Computed values

Compound & Symmetry & System & Functional & Remark & Result & experiment \\
\hline
tetragonal VWPd4 & P4/mmm, No. 123 & (110) slab, 7.7 Å thick layer & r2SCAN+rVV10 & - & WF 4.7 eV & - \\
t-LaVO4 & - & - & r²SCAN & - & atomic volume 15 Å³/atom & LaVO4 (P21/c): volume = 13.91 Å³/atom (diffraction) \\
rhombohedral BaZn2Al & R-3m, No. 166 & neutral V_Al, 32-site supercell, all Δμ = 0 relative to the elemental phases & r2SCAN+rVV10+SOC & doubtful: it includes the strain energy of another functional's geometry & E_f 1.2 eV & - \\
hexagonal VRh3 & P63/mmc, No. 194 & - & PET-OMat-S (machine-learned potential) & - & atomic volume 14 Å³/atom & VRh3 (Pm-3m): volume = 13.66 Å³/atom (diffraction) \\
rhombohedral Y8As4PSe3 & R-3m, No. 166 & neutral As_Se, 32-site supercell, all Δμ = 0 relative to the elemental phases & PBEsol & - & E_f 0.7 eV & - \\
rhombohedral InNiF6 & R-3, No. 148 & Pb_In, sublattice concentration 1/4 & HISS & doubtful: the run may have ended in a false, metastable or unconverged electronic or spin state & computed maximum gap around the Fermi energy 1.456 eV; computed HOMO-LUMO energy gap ΔE_HL 0.311 eV; total magnetic moment per cell 5 μB; maximum site-projected spin moment 1.689 μB & - \\
orthorhombic Cu2SiSeTe2 & Cmc21, No. 36 & - & SCAN & - & directional harmonic mean hole mass ⟨1/m_h*⟩⁻¹ 0.512 m_0 & - \\
rhombohedral Zn4SSeTe2 & R3m, No. 160 & neutral V_Te (site 2 of 2), 32-site supercell, all Δμ = 0 relative to the elemental phases & HSE06 & - & E_f 3.3 eV & - \\
ScAuIn & P-6m2 & (11-20) surface, 9.3 Å film & HSE06 & - & computed energy gap 0.0 eV & - \\
tetragonal Cs2LiAgBr4 & P4mm, No. 99 & - & rVV10 & - & conduction-band effective mass 0.31 m_0 & - \\
Ti3SiN2 & P63/mmc & Sn substituting for Si, 1 in 8 & LDA & - & electronic DOS in a window of about ±0.4 eV centered on the Fermi energy 0.414 states/eV per atom & - \\
orthorhombic Sn2CGe & Pmc21, No. 26 & - & PBEsol & - & electronic DOS in a window of about ±0.4 eV centered on the Fermi energy 0.126 states/eV per atom & - \\
trigonal Hf3ZrBi2As2 & P3m1, No. 156 & - & HISS & - & electronic DOS in a window of about ±0.4 eV centered on the Fermi energy 0.220 states/eV per atom & - \\
monoclinic In2Sn2O7 & C2/m, No. 12 & - & PBEsol+D3(BJ) & - & computed energy gap 1.1 eV & - \\
rhombohedral Pb4S2SeTe & R-3m, No. 166 & - & HSE12 & - & computed minimum direct band gap 1.087 eV & - \\
Ba3SrCa2Pd3Ag3 & C2 & - & r²SCAN & - & electronic DOS in a window of about ±0.4 eV centered on the Fermi energy 0.474 states/eV per atom; G_H 15.40 GPa; VRH Young's modulus 40.12 GPa; alloy formation enthalpy from the Amm2 parent compounds BaSrPdAg and BaCaPdAg 1.047 meV/atom; VRH Poisson's ratio 0.303; longitudinal sound velocity v_l (polycrystalline) 3.097 km/s & - \\
Sc2PbZrO6 & Pmn21 & S substituting for O (site 1 of 4), 1 in 24 & HSE06 & - & computed maximum gap around the Fermi energy 3.787 eV; computed HOMO-LUMO energy gap ΔE_HL 3.787 eV & - \\
ZnPb3Se4 & Pm-3m & - & PBEsol & - & electronic DOS in a window of about ±0.4 eV centered on the Fermi energy 0.213 states/eV per atom; highest Γ-point phonon frequency of the simulation cell 118.1 1/cm & - \\
orthorhombic CoSi & Pnma, No. 62 & (100) slab, 10.6 Å thick layer & LDA & - & electronic DOS in a window of about ±0.2 eV centered on the Fermi energy 0.858 states/eV per atom; spin polarization around the Fermi energy -10.77 %; maximum site-projected spin moment 0.561 μB & - \\
monoclinic LiCrBr4 & P2/m, No. 10 & 2D slab, layer count 2 & vdW-DF-C09 & - & E_vac − E_CBM 5.2 eV & - \\
monoclinic Y2CrMnO6 & P21/c, No. 14 & - & PBEsol+DMFT & not the ground state & maximum long-time d-shell magnetic moment in the paramagnetic phase 3.845 μB; max. d-shell μ_inst 3.927 μB & - \\
monoclinic ScOI & C2/m, No. 12 & - & vdW-DF3-opt2 & - & computed minimum direct band gap 2.015 eV & - \\
Ba3Au2Ge4 & - & (001) film, about 9 Å thick (on the ordered crystal's own axes), with Sr for the outermost Ba & HSE03 & - & WF 3.6 eV & - \\
monoclinic Si7C & Pm, No. 6 & P_Si (site 5 of 7), 1.79% P doping & PBEsol & - & electronic DOS in a window of about ±0.4 eV centered on the Fermi energy 0.133 states/eV per atom & - \\